{"compound": "Mg3Co4Ge4", "space_group": "I4/mmm", "method": "DFT (r2SCAN)", "computed band gap E_g [eV]": 0.0}
{"compound": "Bi3Se4Br", "space_group": "P21/m, monoclinic", "method": "hybrid DFT (HSE06)", "computed band gap E_g [eV]": 1.5}
{"compound": "SrCdSiS4", "space_group": "I-4, tetragonal", "measured": "SrCdSiS4 (orthorhombic layered, Ama2): band gap 3.61 eV (powder, UV-vis-NIR diffuse reflectance)", "method": "an optimally tuned hybrid with spin-orbit coupling", "computed band gap E_g [eV]": 3.9}
{"compound": "LiSbO3", "space_group": "R-3, rhombohedral", "method": "hybrid DFT (HSE06)", "computed band gap E_g [eV]": 4.6}
{"compound": "LiCuO2 (lithium copper oxide)", "space_group": "C2/m, monoclinic", "method": "HSE06+D3", "computed band gap E_g [eV]": 2.4}
{"compound": "Cs2NaMnCl6 (cesium sodium manganese chloride)", "space_group": "P4/mmm, tetragonal", "method": "r2SCAN+U+rVV10", "computed band gap E_g [eV]": 1.0}
{"compound": "OsVO4 (osmium vanadium oxide)", "space_group": "I41md, tetragonal", "method": "hybrid DFT (HSE06)", "computed band gap E_g [eV]": 1.4}
{"compound": "K2SrTa2O7", "space_group": "I4/mmm", "system": "no spin", "measured": "K2SrTa2O7 (I4/mmm): optical gap 3.8 eV (roughly, at an unstated temperature, by diffuse reflectance, on a powder)", "method": "DFT (r2SCAN)", "computed band gap E_g [eV]": 2.6}
{"compound": "MnCrO4 (manganese chromium oxide)", "space_group": "P21/c, monoclinic", "method": "hybrid DFT (HSE06)", "computed band gap E_g [eV]": 1.6}
{"compound": "CdSc2S4", "space_group": "Fd-3m", "measured": "optical gap 2.3 eV (spinel, optical absorption)", "method": "hybrid DFT (HSE06)", "computed band gap E_g [eV]": 2.0}
{"compound": "Ba2CaUO6 (barium calcium uranium oxide)", "space_group": "Fm-3m, cubic", "method": "r2SCAN+U", "computed band gap E_g [eV]": 2.5}
{"compound": "MgNi2H5 (magnesium nickel hydride)", "space_group": "Cmmm, orthorhombic", "method": "DFT (r2SCAN)", "computed band gap E_g [eV]": 0.0}
{"compound": "BaAuF (barium gold fluoride)", "space_group": "Pnma, orthorhombic", "method": "hybrid DFT (HSE06)", "computed band gap E_g [eV]": 0.9}
{"compound": "NaBaSb (sodium barium antimonide)", "space_group": "Pnma, orthorhombic", "method": "hybrid DFT (HSE06)", "computed band gap E_g [eV]": 1.4}
{"compound": "Ag2ZrCl6 (silver zirconium chloride)", "space_group": "P-31c, trigonal", "method": "hybrid DFT (HSE06)", "computed band gap E_g [eV]": 3.4}
{"compound": "IrSbTe", "space_group": "P213, cubic", "method": "hybrid DFT (HSE06)", "computed band gap E_g [eV]": 1.2}
{"compound": "Ca3Mg3Sb4 (calcium magnesium antimonide)", "space_group": "R-3m, rhombohedral", "method": "hybrid DFT (HSE06)", "computed band gap E_g [eV]": 0.8}
{"compound": "TlRe3Te4Cl2", "space_group": "P-1, triclinic", "method": "hybrid DFT (HSE06)", "computed band gap E_g [eV]": 1.3}
{"compound": "Na2TiTeO6", "space_group": "R3, rhombohedral", "method": "r2SCANh", "computed band gap E_g [eV]": 4.2}
{"compound": "TlCaCl3 (thallium calcium chloride)", "space_group": "Pm-3m, cubic", "method": "hybrid DFT (HSE06)", "computed band gap E_g [eV]": 5.2}
{"compound": "Ni2Si (nickel silicide)", "space_group": "I4/mcm, tetragonal", "measured": "Ni2Si (Pnma): band gap 0 eV (metallic, no gap)", "method": "DFT (r2SCAN)", "computed band gap E_g [eV]": 0.0}
{"compound": "Y3Sc2Sn3 intermetallic", "space_group": "P63/mcm, hexagonal", "method": "DFT (r2SCAN)", "computed band gap E_g [eV]": 0.0}
{"compound": "La2Ac3Te3 (lanthanum actinium telluride)", "space_group": "P63/mcm, hexagonal", "method": "r2SCAN+rVV10", "computed band gap E_g [eV]": 0.0}
{"compound": "Lu2ZnHfO6", "space_group": "Cmc21", "method": "r2SCANh", "computed band gap E_g [eV]": 5.0}